{"compound": "IrRu", "space_group": "Pm-3m", "method": "DFT-HSE06", "calculated electronic band gap [eV]": 0.00}
{"compound": "YNiZn4", "space_group": "P-6m2", "method": "DFT-r2SCAN", "calculated electronic band gap [eV]": 0.00}
{"compound": "trigonal Bi2Br9Cs3", "system": "-3% (0001) biaxial strain", "method": "DD-r²SCANH", "calculated electronic band gap [eV]": 4.35, "expt.": "unstrained Bi2Br9Cs3 (layered vacancy-ordered triple perovskite, P-3m1): optical gap = 2.58 eV (powder, 300 K, diffuse reflectance)"}
{"compound": "Ba2SrMgZn2Se6", "space_group": "C2/m", "method": "DFT-HSE06", "calculated electronic band gap [eV]": 2.83}
{"compound": "MgPb4S5", "space_group": "R-3m", "method": "DFT-HSE06", "calculated electronic band gap [eV]": 0.78}
{"compound": "Bi2CdN8P2Zn3", "space_group": "P1", "method": "PBEsol+D3(BJ)", "calculated electronic band gap [eV]": 1.17}
{"compound": "Ca2N6SrZr3", "space_group": "C2/m", "method": "DFT-r2SCAN", "calculated electronic band gap [eV]": 0.78}
{"compound": "alpha-CuGaO2", "system": "at a pressure of 5 GPa", "method": "DFT-HSE06", "calculated electronic band gap [eV]": 2.58, "expt.": "CuGaO2 (R-3m) at ambient pressure: band gap = 2.55 eV (powder, optical absorption)"}
{"compound": "C3SiTiV", "space_group": "P3m1", "system": "at a pressure of 6 GPa", "method": "DFT-HSE06", "calculated electronic band gap [eV]": 0.00}
{"compound": "CoPdNi4", "space_group": "Cmmm", "system": "+1.5% biaxial strain in the (001) plane", "method": "DFT-r2SCAN", "calculated electronic band gap [eV]": 0.00}
{"compound": "HgZn3S3Se", "space_group": "R3m", "method": "DFT-r2SCAN", "calculated electronic band gap [eV]": 1.18}
{"compound": "calcite BLuO3", "space_group": "R-3c", "method": "rSCAN", "calculated electronic band gap [eV]": 5.71}
{"compound": "N3V4", "space_group": "I4/mmm", "system": "constrained to the Nb4N3 lattice", "method": "DFT-r2SCAN", "calculated electronic band gap [eV]": 0.00}
{"compound": "Hf3NO", "space_group": "R3m", "system": "constrained to the Hf3CN lattice", "method": "HISS", "calculated electronic band gap [eV]": 0.00}
{"compound": "Al5AsP3Sb", "space_group": "R3m", "method": "DFT-HSE06", "calculated electronic band gap [eV]": 0.69}
{"compound": "HgZnS2", "space_group": "Pna21", "method": "DD-r²SCANH", "calculated electronic band gap [eV]": 1.98}